{"compound": "InAl₃P₂As₂", "space_group": "R3m, No. 160", "method": "DFT (r2SCAN)", "atomic volume [Å^3/atom]": 23.0}
{"compound": "Sn₃SiO₈", "space_group": "P3m1, No. 156", "method": "DFT (r2SCAN)", "atomic volume [Å^3/atom]": 25.2}
{"compound": "AuAg2Sn4", "space_group": "C2/m", "method": "DFT (r2SCAN)", "atomic volume [Å^3/atom]": 23.5}
{"compound": "HfCrAs", "space_group": "P-62m", "method": "MACE-MPA-0 (machine-learned potential)", "remark": "doubtful: it relaxed to a cell whose proportions differ from the given one's by over 8%", "atomic volume [Å^3/atom]": 15.8}
{"compound": "YPo", "space_group": "Fm3̄m, No. 225", "measured": "volume = 30.53 Å³/atom (diffraction)", "method": "optPBE-vdW", "atomic volume [Å^3/atom]": 32.2}
{"compound": "Nb₈Cu₃NiAl₁₂", "space_group": "R3̄m, No. 166", "method": "PET-OMat-S (machine-learned potential)", "atomic volume [Å^3/atom]": 15.3}
{"compound": "BaGaTaO5", "space_group": "C2/c", "method": "DFT (r2SCAN)", "atomic volume [Å^3/atom]": 14.5}
{"compound": "AlB2P2Sb", "space_group": "P3m1", "method": "hybrid DFT (HSE06)", "atomic volume [Å^3/atom]": 16.7}
{"compound": "CoIrAl2O8", "space_group": "Immm", "method": "r2SCAN+rVV10", "atomic volume [Å^3/atom]": 9.2}
{"compound": "RhTeS2", "space_group": "R-3m", "method": "SevenNet-l3i5 (machine-learned potential)", "atomic volume [Å^3/atom]": 22.2}
{"compound": "Zr₆InBi", "space_group": "Pm3̄, No. 200", "method": "PET-OMAD-S (machine-learned potential)", "atomic volume [Å^3/atom]": 21.8}
{"compound": "Ta3TeI7", "space_group": "P63mc", "method": "r2SCAN+D3(BJ)+SOC", "atomic volume [Å^3/atom]": 32.2}
{"compound": "Bi₂SO₆", "space_group": "C2/c, No. 15", "method": "DFT (PBEsol)", "atomic volume [Å^3/atom]": 13.0}
{"compound": "Ti₄SiN₂", "space_group": "Cmcm, No. 63", "method": "HSEsol", "atomic volume [Å^3/atom]": 11.7}
{"compound": "Mg₂Au₃AgHg₃", "space_group": "Cm, No. 8", "method": "DFT (PBEsol)", "atomic volume [Å^3/atom]": 18.3}
{"compound": "mu-phase Ta₇Ni₆", "method": "MACE-MPA-0 (machine-learned potential)", "atomic volume [Å^3/atom]": 14.6}